Calculated properties

## Sc$_2$PtGa (P4/mmm)
DFT-LDA results
ΔH$_f$: -1.0 eV/atom

## SrMoPO$_2$ (P4/mmm), at p = 4 GPa
MS-B86bl results
atomic volume: 15 Å3/atom

## PtRhNi (P3m1)
SevenNet-0 (machine-learned potential) results
atomic volume: 14 Å3/atom

## Hf$_3$NiCo$_2$ (P$\bar{3}$m1)
PBEsol+DMFT results
largest paramagnetic-state d-shell local moment at long times: 0.379 Bohr magnetons
highest instantaneous on-site magnetic moment of the d electrons: 1.476 Bohr magnetons
quasiparticle mass renormalisation: 1.431

## AlYAg2 (Fm-3m)
OFR2 results
atomic volume: 19 Å3/atom

## SrAuBi (R3m)
PET-MAD-S 1.6 (machine-learned potential) results
total energy with respect to the P$\bar{6}$m2 structure: 12.27 meV atom⁻¹

## NbCrPt6 (P-6m2)
DFT (r2SCAN) results
remark: doubtful: two programs disagree under PBEsol
ΔH$_f$: -0.5 eV/atom

## TiGa$_7$ (Fm$\bar{3}$m), +0.5% isotropic strain within the (001) plane
HSEsol results
atomic volume: 16 Å3/atom

## monoclinic Ba$_2$BiTaO$_6$
MACE-MPA-0 (machine-learned potential) results
atomic volume: 16 Å3/atom

## Sc2TaCo (Imm2)
PET-OMat-S (machine-learned potential) results
wavenumber of the lowest-lying optical phonon at the Brillouin zone centre (negative if imaginary): 77.48 cm^-1

## CaCoF$_5$ (C2/m)
DFT (r2SCAN) results
maximum spin magnetic moment on a single atom: 3.219 Bohr magnetons

## C$_{12}$H$_{10}$Cl$_2$HgN$_2$O$_4$ (P$\bar{1}$)
SevenNet-l3i5+D3(BJ) (machine-learned potential) results
ΔH$_f$: -0.4 eV/atom

## Cr$_2$AuSe$_4$ (Fd$\bar{3}$m), spin arrangement: tetrahedral
DFT (PBEsol) results
maximum spin magnetic moment on a single atom: 2.540 Bohr magnetons
total energy with respect to the solution started from parallel spins: 109.1 meV per Cr atom
density of electronic states g(E) within roughly 0.4 eV on either side of the Fermi level: 0.521 states/eV per atom

## Ba$_2$CuNi$_3$P$_8$ (P$\bar{4}$m2)
DFT (PBEsol) results
ΔH$_f$: -0.7 eV/atom

## strontium peroxide (I4/mmm), at p = 9 GPa
DFT (r2SCAN) results
atomic volume: 13 Å3/atom
observed: SrO2 (I4/mmm) at ambient pressure: volume 13.76 Å³/atom (diffraction)

## LaCdPS (R$\bar{3}$m), [0001], [1$\bar{1}$00] shear strain component = +5.4%
DFT (r2SCAN) results
theoretical bandgap energy: 0.9 eV

## chalcopyrite CuBSe$_2$, at p = 3 GPa
DFT (PBEsol) results
theoretical bandgap energy: 1.3 eV

## Cr$_6$IrRh (Pm$\bar{3}$)
DFT-LDA results
density of electronic states g(E) within roughly 0.2 eV on either side of the Fermi level: 1.551 states/eV per atom

## TiNi$_2$Zn (P4/mmm)
PET-OMat-S (machine-learned potential) results
remark: without LO-TO splitting
maximum zone-center phonon frequency (no LO-TO splitting): 290 cm^-1

## FePdNi (C2/m)
MACE-MPA-0 (machine-learned potential) results
wavenumber of the lowest-lying optical phonon at the Brillouin zone centre (negative if imaginary): 131.6 cm^-1

## CdGaSiN$_3$ (Cc)
DD-r2SCANH results
onset of the high-absorption region (α ≥ 10/μm): 4.718 eV
reflectivity at 589 nm: 13.94 %
n(589 nm): 2.192
extinction coefficient at 589 nm: 0.000
n(193 nm): 2.606
extinction coefficient at 193 nm: 0.575

## Pd3Ga (P63/mmc)
r2SCAN+rVV10 results
ΔH$_f$: -0.5 eV/atom

## TiPtS$_2$Se$_2$ (Pm)
HSE06+D3(BJ) results
theoretical bandgap energy: 0.8 eV

## RbCrVCl$_6$ (P$\bar{3}$1c), +1.5% isotropic strain within the (0001) plane
WC results
net magnetic moment μ: 0.7 μ_B/atom